DFT (PBE) predicts that ordered Hf$_{0.25}$Zr$_{0.75}$O$_2$ (space group Amm2) (-1.5% uniaxial strain along [001]) has an a-axis length of 3.620 Å, a length of lattice vector b of 7.237 Å, a lattice parameter c of 10.38 Å, a ρ of 7.085 g/cc, a mean NN distance of 2.080 Å and a shortest Hf–X distance (X in the first shell) of 2.071 Å.

DFT (PBEsol) predicts that ordered W$_{0.5}$Mo$_{0.5}$O$_3$ (space group P4cc) (+2% biaxial strain in the (110) plane) has an a-axis length of 5.284 Å, a lattice parameter c of 8.135 Å, a ρ of 5.495 g/cc, a mean NN distance of 1.805 Å, a shortest O–X distance (X in the first shell) of 1.707 Å and a d$_{max}$ from O to its first coordination shell of 1.914 Å.

r2SCAN+D3(BJ) predicts that Hf3Ta2Se8Te2 (space group P3m1) has an a-axis length of 3.676 Å, a lattice parameter c of 31.79 Å, a ρ of 7.966 g/cc, a mean NN distance of 2.661 Å, a shortest Ta–X distance (X in the first shell) of 2.628 Å and a d$_{max}$ from Ta to its first coordination shell of 2.629 Å.

DFT (PBEsol) gives ZrV2N3 (space group P-3m1) an a-axis length of 3.012 Å, a lattice parameter c of 7.274 Å, a ρ of 6.833 g/cc and a mean NN distance of 2.093 Å.

PBE+D3(BJ) predicts that ordered AlSe$_{0.75}$S$_{0.25}$ (space group P3m1) (+3% biaxial strain in the (0001) plane) has an a-axis length of 3.794 Å, a lattice parameter c of 15.85 Å, a ρ of 3.168 g/cc, a mean NN distance of 2.449 Å, a shortest Al–X distance (X in the first shell) of 2.386 Å and a d$_{max}$ from Al to its first coordination shell of 2.562 Å.

r2SCAN+D3(BJ) gives TaMo$_3$S$_8$ (space group Pmm2) (-0.8% uniaxial strain along [001]) an a-axis length of 3.220 Å, a length of lattice vector b of 12.21 Å, a lattice parameter c of 5.525 Å, a ρ of 5.543 g/cc, a mean NN distance of 2.407 Å and a shortest Ta–X distance (X in the first shell) of 2.430 Å.

DFT (PBE) predicts that W$_3$O$_8$ (space group Cmmm) has an a-axis length of 6.554 Å, a length of lattice vector b of 10.32 Å, a lattice parameter c of 3.820 Å, a ρ of 8.734 g/cc and a mean NN distance of 1.926 Å.

DFT-LDA gives Sr$_2$ZrTiO$_6$ (space group P4/mmm) an a-axis length of 5.618 Å, a lattice parameter c of 4.008 Å, a ρ of 5.386 g/cc and a mean NN distance of 2.124 Å.

DFT (PBE) gives WMoGeSi3 (space group P4mm) (+1.2% biaxial strain in the (001) plane) an a-axis length of 3.293 Å, a lattice parameter c of 15.89 Å, a ρ of 8.416 g/cc, a mean NN distance of 2.613 Å, a shortest Si–X distance (X in the first shell) of 2.575 Å and a d$_{max}$ from Si to its first coordination shell of 2.759 Å.

r2SCAN meta-GGA gives Zr$_2$Nb$_3$N$_5$ (space group R-3m) (at 3 GPa) an a-axis length of 3.166 Å, a lattice parameter c of 38.44 Å, a ρ of 7.930 g/cc, a mean NN distance of 2.223 Å, a shortest N–X distance (X in the first shell) of 2.200 Å and a d$_{max}$ from N to its first coordination shell of 2.269 Å.

DFT (PBE) predicts that V$_3$MoO$_6$ (space group R3) (remark: doubtful) has an a-axis length of 4.855 Å, a lattice parameter c of 14.85 Å, a ρ of 5.666 g/cc, a mean NN distance of 1.974 Å, a shortest Mo–X distance (X in the first shell) of 2.058 Å and a d$_{max}$ from Mo to its first coordination shell of 2.114 Å.

DFT (PBEsol) predicts that MnTe (space group Fm-3m) has an a-axis length of 5.589 Å, a ρ of 6.946 g/cc and a mean NN distance of 2.794 Å. In the lab, MnTe (α, NiAs type, P63/mmc) shows a density of 6.08 g/cm³ (293 K, X-ray unit cell volume).

DFT (PBEsol) gives Si2N2O (space group Cmc21) (+2% biaxial strain in the (001) plane) an a-axis length of 9.109 Å, a length of lattice vector b of 5.631 Å, a lattice parameter c of 4.834 Å, a ρ of 2.683 g/cc, a mean NN distance of 1.681 Å and a shortest Si–X distance (X in the first shell) of 1.647 Å. As measured, Si2N2O (Cmc21) has a = 8.843, b = 5.473, c = 4.835 Å (diffraction, on the paper's own axes). As measured, unstrained Si2N2O (orthorhombic, Cmc21) has a density of 2.81 g/cm³ (theoretical (full) density).

DFT (PBEsol) gives Fe$_4$Co$_3$Ni (space group Pmm2) an a-axis length of 2.475 Å, a length of lattice vector b of 8.221 Å, a lattice parameter c of 4.250 Å, a ρ of 8.813 g/cc, a mean NN distance of 2.448 Å and a shortest Ni–X distance (X in the first shell) of 2.432 Å.

DFT (PBEsol) predicts that Sr$_2$HfTiO$_6$ (space group P4/mmm) (at 4 GPa) has an a-axis length of 5.614 Å, a lattice parameter c of 4.004 Å, a ρ of 6.547 g/cc, a mean NN distance of 2.125 Å, a shortest Sr–X distance (X in the first shell) of 2.807 Å and a d$_{max}$ from Sr to its first coordination shell of 2.820 Å.

PBE+D3(BJ) gives ordered Zr$_{0.5}$Ti$_{0.5}$Se$_2$ (space group P2/m) (+3% biaxial strain in the (100) plane) an a-axis length of 5.842 Å, a length of lattice vector b of 3.721 Å, a lattice parameter c of 6.453 Å, a ρ of 5.385 g/cc, a mean NN distance of 2.606 Å and a shortest Zr–X distance (X in the first shell) of 2.685 Å.

DFT-LDA gives Na$_2$H$_2$OS (space group Pm) (+1.6% uniaxial strain along [001]) an a-axis length of 3.458 Å, a length of lattice vector b of 3.763 Å, a lattice parameter c of 6.071 Å, a ρ of 2.045 g/cc, a mean NN distance of 1.546 Å and a shortest O–X distance (X in the first shell) of 0.979 Å.

PBE+U gives Na3LiNiO3 (space group Cc) an a-axis length of 10.78 Å, a length of lattice vector b of 5.401 Å, a lattice parameter c of 8.163 Å and a β (conventional cell) of 109.6 degrees.

DFT (PBE) predicts that NiAs-type MnSe (space group P6$_3$/mmc) (-0.5% uniaxial strain along [1-100]) has an a-axis length of 3.775 Å, a lattice parameter c of 6.180 Å, a ρ of 5.811 g/cc, a mean NN distance of 2.670 Å, a shortest Se–X distance (X in the first shell) of 2.670 Å and a d$_{max}$ from Se to its first coordination shell of 2.677 Å. As measured, unstrained MnSe (Fm-3m) has a density of 5.45 g/cm³. As measured, unstrained MnSe (NiAs type, P63/mmc) has a = 3.87, c = 6.3 Å (powder, 4.2 K, neutron diffraction).

DFT (PBE) gives SnHfSe$_4$ (space group Cmmm) an a-axis length of 9.004 Å, a length of lattice vector b of 9.207 Å, a lattice parameter c of 3.982 Å, a ρ of 6.167 g/cc and a mean NN distance of 2.668 Å.

DFT (PBE) predicts that ordered PtGe$_{0.5}$Si$_{0.5}$ (space group P4/mmm) has an a-axis length of 3.002 Å, a ρ of 12.86 g/cc, a mean NN distance of 2.666 Å, a shortest Pt–X distance (X in the first shell) of 2.564 Å and a d$_{max}$ from Pt to its first coordination shell of 3.002 Å.

DFT (PBEsol) predicts that a sheet of MgZnCl4 has an a-axis length of 3.562 Å, a length of lattice vector b of 6.165 Å, a mean NN distance of 2.459 Å and a thickness between the outermost atoms of 2.756 Å.

DFT (PBEsol) gives Sc$_5$In$_2$N$_7$ (space group I4/mmm) (at 3 GPa) an a-axis length of 3.180 Å, a lattice parameter c of 31.72 Å, a ρ of 5.720 g/cc, a mean NN distance of 2.222 Å, a shortest In–X distance (X in the first shell) of 2.248 Å and a d$_{max}$ from In to its first coordination shell of 2.332 Å.

DFT (PBEsol) predicts that MgZnGaAl3O8 (space group R3m) (-1.6% biaxial strain in the (0001) plane) has an a-axis length of 5.661 Å, a lattice parameter c of 14.39 Å, a ρ of 4.596 g/cc, a mean NN distance of 1.916 Å, a shortest O–X distance (X in the first shell) of 1.903 Å and a d$_{max}$ from O to its first coordination shell of 1.983 Å.